* CuGaSe2 (P3m1): PBE mean atomic volume 23.0 Å³ per atom; vs lab value: CuGaSe2 (I-42d): volume 21.76 Å³/atom (293 K, diffraction)
* ordered Na0.5Li0.5Pd3 (No. 12), +1% isotropic strain within the (001) plane: PET-OMat-S (machine-learned potential) elastic strain energy 1.120 meV/atom, mean biaxial stress (tension positive) 1.187 GPa
* TiNbCu4 (F-43m): PBEsol heat of formation 0.04 eV/atom
* ordered Hf0.25Zr0.75O2 (No. 47): PW91 computed E_g 3.42 eV
* FeNiN (P4/mmm), +0.5% biaxial strain in the (001) plane: r2SCAN magnetic moment 0.96 μ_B/atom
* GdRu2 (No. 227), +1.2% isotropic strain within the (001) plane: LDA magnetic moment 2.25 μ_B/atom; vs lab value: unstrained GdRu2 (C14, P63/mmc): saturation moment per atom 2.12 μB
* ordered ZnS0.75Se0.25 (No. 156), +1% isotropic strain within the (0001) plane: Stillinger-Weber (force field) elastic strain energy 1.584 meV/atom, mean biaxial stress (tension positive) 1.242 GPa
* Li2TaNbSe6 (P4/m), at 6 GPa: PBE computed E_g 0.00 eV
* SbY3O6 (R3): PBEsol harmonic mean of the directional hole effective masses 2.236 mₑ
* ordered SnCd0.5Zn0.5O2 (No. 123): PBE+D3(BJ) N(E) within ~0.2 eV of E_F 0.185 states/eV per atom
* Co3Au3InSn (No. 25): SCAN N(E) within ~0.2 eV of E_F 0.426 states/eV per atom, spin polarization near E_F -24.63 %, largest on-site spin moment 1.889 μ_B
* HfZr3S8 (P-4m2), at 6 GPa: GFN1-xTB (tight binding) mean atomic volume 19.4 Å³ per atom
* tetragonal LaC2 (I4/mmm), +1.6% uniaxial strain along [001]: WC mean atomic volume 16.6 Å³ per atom; vs lab value: unstrained LaC2 (I4/mmm): volume 16.95 Å³/atom (diffraction)
* Co2WReO8 (No. 3): PBE mean distance d_avg of the 6 nearest atoms from the Re site 1.948 Å
* InAl2As2Sb (No. 44), +0.8% axial strain in the [010] direction: PET-OMAD-S (machine-learned potential) mean atomic volume 26.4 Å³ per atom
* TaW2N3 (No. 187): PBE (remark: doubtful: it includes the strain energy of another functional's geometry) heat of formation -0.40 eV/atom